Simulation summary

At the PBE level, ordered Hf$_{0.25}$Zr$_{0.75}$O$_2$ (Amm2) shows an E$_f$ of -3.42 eV per atom.
At the PET-OMAD-S (machine-learned potential) level, chalcopyrite In$_{0.5}$Ga$_{0.5}$P (-1.5% (001) biaxial strain) shows an atomic volume of 22.3 Å^3/atom.
According to PBE0@PBE, chalcopyrite AgGaS2 (I-42d) (+2% biaxial strain in the (001) plane) has a calculated bandgap energy of 2.65 eV. In the lab, unstrained AgGaS2 (chalcopyrite, I-42d) shows a band gap of 2.69 eV (300 K, direct).
At the LDA level, half-Heusler LiMgP (F-43m) (-0.5% uniaxial strain along [110]) shows a calculated bandgap energy of 1.36 eV. Experiment gives unstrained LiMgP (cubic MgAgAs type (C1b, half-Heusler), F-43m) a band gap of 2.3 eV (powder, 300 K, UV-Vis diffuse reflectance).
According to PBEsol, Na$_8$InHg$_3$Pb$_4$ (P-6m2) (remark: doubtful: it includes the strain energy of another functional's geometry) has an E$_f$ of -0.16 eV per atom.
According to LDA, ordered GeSe$_{0.5}$Te$_{0.5}$ (P4/mmm) (at a pressure of 1 GPa) has a lowest zone-centre optic mode frequency (negative when imaginary) of -106.4 1/cm.
According to PBEsol, LuOF (R-3m) (remark: without LO-TO splitting) has an ω$_{max}$(Γ) of 488 1/cm.
At the PBEsol level, K2TeBrF6 (Fm-3m) (at 3 GPa) shows an atomic volume of 20.7 Å^3/atom.